HSE predicts that Mn8SeTe7 in P3m1 (remark: not the ground state) has a heat of formation of -0.74 eV atom⁻¹. OFR2 gives intermetallic Mo₆IrAl in Pm3̄, No. 200 an average volume per atom of 15.1 Å³ per atom. GGA-PBEsol gives ZnMg in R-3m an average volume per atom of 18.3 Å³ per atom. PET-OMat-S+D3(BJ) (machine-learned potential) gives MgZnGeS₄ in I4̄, No. 82 (-2.4% uniaxial strain along [110]) an elastic strain energy of 2.622 meV atom⁻¹ and a σ_uniaxial (tensile > 0) of -1.669 GPa. PET-OMAD-S (machine-learned potential) predicts that intermetallic RuAl₂ in I4/mmm, No. 139 has a bulk modulus of 166 GPa. GGA-PBEsol predicts that the strontium gallium aluminum selenide SrGaAlSe₄ in P4/nbm, No. 125 (remark: without LO-TO splitting) has a top zone-centre optical mode of 394 cm^-1. SCAN gives intermetallic TiNbWAl in I4/mmm, No. 139 an electronic density of states near the Fermi level (within about 0.4 eV) of 0.572 states/eV per atom. PET-MAD-S 1.6 (machine-learned potential) predicts that the scandium copper selenide ScCuSe₂ in R3̄m, No. 166 (remark: without LO-TO splitting) has a top zone-centre optical mode of 321 cm^-1. MACE-MPA-0 (machine-learned potential) predicts that BeCdO2 in I-42d (+2% uniaxial strain along [100]) has an elastic strain energy of 1.728 meV atom⁻¹ and a σ_uniaxial (tensile > 0) of 2.626 GPa. r²SCAN gives chalcopyrite CuInSe₂ in I4̄2d, No. 122 (+0.8% biaxial strain in the (110) plane) an out-of-plane strain normal to (110) of -0.678 %. GGA-PBEsol predicts that intermetallic PdMn₈ in I4/mmm, No. 139 has a calculated electronic band gap of 0.00 eV. GGA-PBEsol gives the scandium aluminum nitride ScAlN₂ in Pmc2₁, No. 26 a heat of formation of -1.60 eV atom⁻¹. GGA-PBEsol predicts that BaMgPO4F in C2/c (remark: without LO-TO splitting) has a top zone-centre optical mode of 1006 cm^-1. rVV10 gives the tin chloride SnCl₂ in C2/m, No. 12 (-1.2% biaxial strain in the (100) plane) an average volume per atom of 27.6 Å³ per atom. Experimentally, unstrained SnCl2 (Pnma) has a volume of 26.49 Å³/atom (diffraction). HSE12s gives the chromium sulfide Cr₃S₂ in I4/mmm, No. 139 a calculated electronic band gap of 0.00 eV. SCAN+rVV10 predicts that TiTaWGa in F-43m (remark: doubtful) has a ⟨v_F⟩ of 1.994 10⁵ m/s. PET-MAD-S 1.6+D3(BJ) (machine-learned potential) gives wurtzite CdS in P6₃mc, No. 186 (+4.5% biaxial strain in the (0001) plane, other dimensions held) an elastic strain energy of 41.21 meV atom⁻¹ and a mean in-plane normal stress in the tension-positive convention of 5.354 GPa. HSE predicts that intermetallic NbVMo₂ in Fm3̄m, No. 225 (remark: without LO-TO splitting) has a top zone-centre optical mode of 284 cm^-1. GGA-PBEsol predicts that In₄GaP₃Sb₂ in R3m, No. 160 (+0.8% biaxial strain in the (11-20) plane) (remark: without LO-TO splitting) has a top zone-centre optical mode of 308 cm^-1. HSE gives HfCu4Pt in F-43m (remark: without LO-TO splitting) a top zone-centre optical mode of 342 cm^-1. r²SCAN gives the titanium nitride Ti₆N in P3̄1m, No. 162 (+0.5% biaxial strain in the (0001) plane) an electronic density of states near the Fermi level (within about 0.2 eV) of 0.734 states/eV per atom, an elastic strain energy of 0.736 meV atom⁻¹ and a mean in-plane normal stress in the tension-positive convention of 1.453 GPa. r2SCAN+SOC gives AgSn2 in Fm-3m (+1.6% biaxial strain in the (111) plane, other dimensions held) (remark: doubtful) an electronic density of states near the Fermi level (within about 0.2 eV) of 0.506 states/eV per atom and a ⟨v_F⟩ of 10.36 10⁵ m/s. HSE12 predicts that CaZnGe in F-43m has a Poisson's ratio from the Hill-averaged bulk and shear moduli of 0.274, a polycrystalline P-wave velocity of 4.496 km/s, an isotropic aggregate V_S of 2.508 km/s and a Debye temperature from elastic constants of 296.9 K. r²SCAN predicts that the scandium gallium nitride Sc₃GaN in P6₃/mmc, No. 194 (remark: doubtful) has a basal-plane ρ_e-ph at 300 K of 112.6 μΩ·cm, a c-axis electron-phonon resistivity at 300 K of 63.12 μΩ·cm, an e-ph coupling constant of 0.326 and an electronic mean free path ℓ at 300 K of 2.915 nm.